formula	space group	case	functional	atomic volume [Å³ per atom]	experiment
Mg3Sb2	P-3m1	-	PBEsol	25.8	volume = 26.18 Å³/atom (diffraction)
SrMg₂N₂	P3̄m1, no. 164	ε_[112̄0] = -0.8%, uniaxial	PBEsol	14.2	-
wurtzite SiGe	-	-0.8% isotropic strain within the (0001) plane	Tersoff (force field)	21.0	-
zinc-blende ZnSe	F4̄3m, no. 216	-	PBEsol	22.3	volume = 22.76 Å³/atom (diffraction)
TaTi2C2N	P-3m1	-	PET-OMat-S (machine-learned potential)	10.4	-
antifluorite Rb₂Se	-	+1.2% isotropic strain within the (001) plane	PBEsol	42.5	unstrained Rb2Se (Fm-3m): volume = 42.97 Å³/atom (diffraction)
ZrTi₃O₈	C222, no. 21	-	PBEsol	12.1	-
CsNaCl₂	P4/mmm, no. 123	-	PBEsol	34.2	-
zinc-blende FeN	-	-	LDA	8.9	volume = 9.99 Å³/atom (diffraction)
cubic Rb₂GeF₆	-	-	PET-MAD-S 1.6 (machine-learned potential)	17.1	Rb2GeF6 (P63mc): volume = 16.35 Å³/atom (diffraction)
PtCu3	Pm-3m	+1.5% biaxial strain in the (111) plane	PBEsol	12.5	-
rutile MgF2	P42/mnm	at 3 GPa	PBE	11.0	MgF2 (P42/mnm) at ambient pressure: volume = 10.87 Å³/atom (diffraction)
YCo₃B₂	P6/mmm, no. 191	-	PBEsol	10.5	volume = 11.01 Å³/atom (diffraction)
rock-salt HfN	Fm3̄m, no. 225	ε_[001] = +3%, uniaxial	optB86b-vdW	11.8	unstrained HfN (Fm-3m): volume = 11.53 Å³/atom (diffraction)
KH	Fm-3m	-	PBEsol+D3	21.6	volume = 23.15 Å³/atom (diffraction)
B1 ZrN	-	-	PBEsol	11.8	volume = 11.99 Å³/atom (diffraction)
GaAl₃N₄	I4̄2m, no. 121	-4.5% isotropic strain within the (100) plane	PBE	10.4	-
Si₂CSn	Fmm2, no. 42	ε_[001] = +1%, uniaxial	r2SCAN	18.8	-
Hg₂SeTe	R3m, no. 160	-	Stillinger-Weber (force field)	30.8	-
SnSi3	Fmm2	-0.5% biaxial strain in the (001) plane	MACE-MPA-0 (machine-learned potential)	25.1	-
2H-SiC	P6₃mc, no. 186	-	PBEsol	10.3	volume = 10.34 Å³/atom (diffraction)
antifluorite Na₂Se	-	-	PBEsol	26.0	volume = 26.31 Å³/atom (diffraction)
SrPd₂As₂	I4/mmm, no. 139	-	MACE-MPA-0 (machine-learned potential)	20.3	-
B4 MgO	-	-	revPBE	12.5	MgO (Fm-3m): volume = 9.33 Å³/atom (diffraction)